Al3B4N7 (space group R3m, no. 160); PET-OMat-S (machine-learned potential) (remark: without LO-TO splitting); highest-frequency Γ mode without LO–TO splitting: 1182 cm⁻¹
TiZr2Se6 (space group C2/m, no. 12); HSE06 (remark: doubtful: it includes the strain energy of another functional's geometry); ΔHf: -1.43 eV atom⁻¹
VNa2KO4 (space group I-42m, no. 121), under 5 GPa; LDA+U; mean atomic volume: 12.9 A^3/atom
Al5As2Sb3 (space group R3m); evGW@r2SCAN; calculated VBM–CBM gap: 1.44 eV
InGa3Sb2As2 (space group R3m); r2SCAN; D(E) averaged from about 0.2 eV below to about 0.2 eV above EF: 0.024 states/eV per atom
SnCuBaSb (space group Cmcm, no. 63); PBEsol; mean atomic volume: 26.4 A^3/atom
InBiPb2S5 (space group Cmc2_1, no. 36); r2SCAN; ΔHf: -0.64 eV atom⁻¹
zinc-blende MgTe, uniaxial [001] strain of +1.6%; HSE06; calculated direct gap Eg,dir: 3.213 eV [experiment: unstrained MgTe (zincblende, F-43m): band gap = 3.4 eV (direct, low temperature)]
AuAg4Sn (space group C2/m); LDA (remark: doubtful: it includes the strain energy of another functional's geometry); ΔHf: -0.02 eV atom⁻¹
Zn4BeSeTe4 (space group Imm2, no. 44); PBEsol; mean atomic volume: 25.5 A^3/atom
Bi2PbS4 (space group R-3m, no. 166); rVV10; mean atomic volume: 27.0 A^3/atom [experiment: Bi2PbS4 (Pnma): volume = 24.86 Å³/atom (diffraction)]
TaAu3Se4 (space group P-43m, no. 215); SCAN; ΔHf: -0.36 eV atom⁻¹
TiTa2Cr (space group P4/mmm); PBEsol (remark: without LO-TO splitting); highest-frequency Γ mode without LO–TO splitting: 249 cm⁻¹
Cr4N (space group Cmmm, no. 65); mBEEF; mean atomic volume: 10.1 A^3/atom
Ni4W (space group I4/mmm, no. 139); LAK; calculated VBM–CBM gap: 0.00 eV
La2CuN2 (space group I4/mmm, no. 139); r2SCAN+D3(BJ); calculated VBM–CBM gap: 0.00 eV